DFT results

The (100) surface plane of Mn1 N1 Si1 Y1 (P4/nmm) (7.2 Å film) was studied in hybrid DFT (HSE06), where its density of states within about 0.2 eV of the Fermi level equals 0.209 states/eV per atom, its spin polarisation near the Fermi level equals -44.68 % and its largest spin moment on one atom equals 3.656 μB. The (10-10) surface of KPbBi (P63mc) (12.1 Å film) was studied in DFT (r2SCAN), where its mean distance to the nearest neighbour equals 3.223 Å, its distance between the film's outermost nuclei equals 11.41 Å and its shortest distance between two atoms equals 2.994 Å. Within DFT (r2SCAN), the (100) surface plane of Ag2 Ge1 Mg1 Te4 (I4̄2m) (9.5 Å film) is found to have an electron affinity of 4.9 eV. Within DFT (r2SCAN), the (110) surface plane of Mo1 Ta1 W2 (Fm3̄m) (9.0 Å film) is found to have a work function of 4.7 eV. A neutral H interstitial defect (Hᵢ) in B1 Ca1 Pt3 (P6̄m2) (30-atom cell, from the pure elements) was studied in MACE-MPA-0 (machine-learned potential), where its defect formation energy equals 0.2 eV. Within hybrid DFT (HSE06), Cd2HgTe3 (C2) is found to have a calculated widest gap near the Fermi level of 1.184 eV and a calculated gap between filled and empty levels of 1.184 eV. Pb5 Se2 Te3 (R3̄m) was studied in hybrid DFT (HSE06), where its shortest distance between two atoms equals 3.108 Å. Within hybrid DFT (HSE06), the (110) surface plane of Cu1 Pd1 Sc1 Sn1 (F4̄3m) (9.1 Å film) is found to have a calculated band gap of 0.0 eV. A (101)-cut slab of Ni1 Ti2 (about 14 Å thick ({310} on the underlying cubic axes)) was studied in DFT (PBEsol), where its lattice constant a equals 2.973 Å, its lattice constant b equals 10.03 Å, its mean distance to the nearest neighbour equals 2.535 Å and its height between the outermost atoms equals 13.09 Å. Within DFT (PBEsol), the (112̄0) surface plane of As1 P2 Ta3 (P6̄m2) (8.3 Å film) is found to have a density of states within about 0.2 eV of the Fermi level of 0.530 states/eV per atom. The (100) surface plane of As4 Mg2 Si1 Sn1 (I4̄) (12.0 Å film) was studied in DFT (r2SCAN), where its surface energy equals 0.9 J/m². MoIrAl (Imma) was studied in PET-OMat-S (machine-learned potential), where its energy of formation equals -0.4 eV per atom. Within DFT (PBEsol), Nb4 Pb1 Ta4 (Imm2) is found to have a volume of 18 Å³ per atom. Cr2 Fe1 Se4 (C2/m) was studied in DFT (r2SCAN), where its net moment equals 1.4 μB per atom. A neutral N interstitial defect (Nᵢ) in Co1 La1 Ni1 (P6̄m2) (24-atom cell) was studied in DFT-LDA (remark: doubtful: the average over energy may be far from the value at the Fermi level itself, and can even change the other way), where its density of states within about 0.4 eV of the Fermi level equals 1.118 states/eV per atom. A free-standing 2D crystal of Se2 Zr1 (P6₃mc) (1 layer) was studied in r2SCAN+D3(BJ), where its ionization potential equals 6.0 eV. Measurements on Se2 Zr1 (P-3m1) find an ionisation energy of 6.12 eV (single crystal, (001) face, photoemission).